Calculations on orthorhombic Cs2KF3 [Immm] with DFT (r2SCAN) yield a r2SCAN Eg w/o SOC of 6.24 eV. Calculations on monoclinic K2NaScBr6 [P2_1/c] with DFT (r2SCAN) yield a r2SCAN Eg w/o SOC of 3.79 eV. Calculations on Ca5GeBi2 [Pnma] with DFT (r2SCAN) yield a r2SCAN Eg w/o SOC of 0.51 eV. With DFT (r2SCAN), we obtain for triclinic C12H10N6 [P-1] a r2SCAN Eg w/o SOC of 1.96 eV. With DFT (r2SCAN), we obtain for kesterite Cu2MgSnSe4 a r2SCAN Eg w/o SOC of 0.27 eV. Calculations on triclinic C6H18Cl2N2O4 [P1] with DFT (r2SCAN) yield a r2SCAN Eg w/o SOC of 5.40 eV. With DFT (r2SCAN), we obtain for rhombohedral TlAcTe2 [R-3m] a r2SCAN Eg w/o SOC of 1.54 eV. With DFT (r2SCAN), we obtain for monoclinic C14H20BN [P2_1/m] a r2SCAN Eg w/o SOC of 2.69 eV. With DFT (r2SCAN), we obtain for trigonal Cs2AgLaI6 [P-3m1] a r2SCAN Eg w/o SOC of 2.83 eV. Calculations on triclinic Rb4B9S9 [P-1] with DFT (r2SCAN) yield a r2SCAN Eg w/o SOC of 3.43 eV. With DFT (r2SCAN), we obtain for orthorhombic RbAg2Pb2F7 [Immm] a r2SCAN Eg w/o SOC of 1.67 eV. Calculations on tetragonal KCu2P [I4_1/amd] with DFT (r2SCAN) yield a r2SCAN Eg w/o SOC of 0.81 eV. With DFT (r2SCAN), we obtain for monoclinic C5H9N3O2 [P2_1/c] a r2SCAN Eg w/o SOC of 4.63 eV. With DFT (r2SCAN), we obtain for trigonal KPa(PO4)2 [P-3] a r2SCAN Eg w/o SOC of 2.89 eV. With DFT (r2SCAN), we obtain for monoclinic AlNSBr3 [P2_1/c] a r2SCAN Eg w/o SOC of 1.97 eV. With DFT (r2SCAN), we obtain for triclinic C8H20N6NiS2 [P-1] a r2SCAN Eg w/o SOC of 1.74 eV. With DFT (r2SCAN), we obtain for monoclinic C2H6Cl4STe [P2_1/c] a r2SCAN Eg w/o SOC of 2.68 eV. Calculations on Li2CaHgCl6 [R3] with DFT (r2SCAN) yield a r2SCAN Eg w/o SOC of 3.32 eV. Calculations on tetragonal BiOS [I4/mmm] with DFT (r2SCAN) yield a r2SCAN Eg w/o SOC of 0.64 eV. Calculations on Cs2Pb3Br8 [C2/m] with DFT (r2SCAN) yield a r2SCAN Eg w/o SOC of 3.48 eV. With DFT (r2SCAN), we obtain for monoclinic K4P2O6·4H2O [Cc] a r2SCAN Eg w/o SOC of 5.09 eV. Calculations on trigonal Ba6N3HCl2 [P-3m1] with DFT (r2SCAN) yield a r2SCAN Eg w/o SOC of 1.25 eV. With DFT (r2SCAN), we obtain for monoclinic Rb2MgZr2Se6 [C2/m] a r2SCAN Eg w/o SOC of 1.48 eV. With DFT (r2SCAN), we obtain for tetragonal CdZnO2 [P-4m2] a r2SCAN Eg w/o SOC of 0.37 eV. Calculations on rhombohedral Ca3Bi2 [R-3c] with DFT (r2SCAN) yield a r2SCAN Eg w/o SOC of 1.28 eV. Calculations on Ba3Rh2MoO9 [P63/mmc] with DFT (r2SCAN) yield a r2SCAN Eg w/o SOC of 1.46 eV. With DFT (r2SCAN), we obtain for monoclinic MgSnAsP [Cc] a r2SCAN Eg w/o SOC of 1.39 eV. With DFT (r2SCAN), we obtain for monoclinic C10H4N4S4 [P2_1/c] a r2SCAN Eg w/o SOC of 1.68 eV. When it is measured, the optical gap is 2.61 eV (powder, diffuse reflectance). Calculations on triclinic Ag2C2O5 [P1] with DFT (r2SCAN) yield a r2SCAN Eg w/o SOC of 2.24 eV. Calculations on Ir2Cd3H12 [P1] with DFT (r2SCAN) yield a r2SCAN Eg w/o SOC of 2.93 eV. With DFT (r2SCAN), we obtain for monoclinic C2H8CaN8O6 [C2/c] a r2SCAN Eg w/o SOC of 3.65 eV. Calculations on monoclinic Tl4ScBr7 [C2/m] with DFT (r2SCAN) yield a r2SCAN Eg w/o SOC of 2.39 eV.